We ran PBE+SOC on Lu (P63/mmc) (-2% uniaxial strain along [0001]) and found that its density of states within about 0.2 eV of the Fermi level is 1.521 states/eV per atom and its mean Fermi velocity is 3.389 10⁵ m/s.

When ZrLi (#221) (in the ZrRu lattice) is calculated with PBEsol, the resistivity at 300 K is 32.9 μΩ cm.

When TiMo2 (#139) is calculated with PBEsol, the density is 8.659 g/cm³, the mean distance to the nearest neighbour is 2.678 Å, the lattice constant a is 3.112 Å, the lattice constant c is 9.494 Å and the mean distance from the Mo site to its 8 nearest neighbours is 2.695 Å.

As measured, unstrained CdS (P63mc) has an electron mass of 0.2 m_e (0 K). When zinc-blende CdS (F-43m) (-1.2% biaxial strain in the (001) plane) is calculated with PBE, the electron effective mass is 0.12 m_e.

When NbP (I41md) is measured, the highest zone-centre phonon is 391 cm⁻¹ (single crystal, Raman at room temperature). We ran PBEsol on NbP (P-6m2) (remark: without LO-TO splitting) and found that its highest zone-center phonon is 370 cm-1.

When Nb2HfCN2 (#139) is calculated with PBE, the density of states within about 0.2 eV of the Fermi level is 0.397 states/eV per atom.

When ZnTe (F-43m) (+1.6% biaxial strain in the (001) plane, other dimensions held) is calculated with PBEsol, the energy relative to the unstrained cell is 3.233 meV/atom and the mean in-plane stress, positive in tension is 1.647 GPa.

In the lab, unstrained SnO2 (P42/mnm) shows a volume of 11.92 Å³/atom (diffraction). When rutile tin(IV) oxide (biaxial ε_∥ = +3%, (001) plane) is calculated with PBEsol, the volume is 12.7 Å³/atom.

When zinc-blende magnesium selenide is calculated with PBEsol (remark: without LO-TO splitting), the highest zone-center phonon is 270 cm-1.

In the lab, CoSi (P213) shows a bulk modulus of 207 GPa. When B20 CoSi (P213) is calculated with PET-OMAD-S (machine-learned potential), the bulk modulus is 226 GPa.

When half-Heusler YNiSb is calculated with PBEsol (remark: without LO-TO splitting), the highest zone-center phonon is 202 cm-1.

We ran r²SCAN on antifluorite dirubidium selenide (#225) (biaxial ε_∥ = -0.75%, (001) plane) (remark: doubtful) and found that its hole mass (harmonic mean over directions) is 2.602 m_e.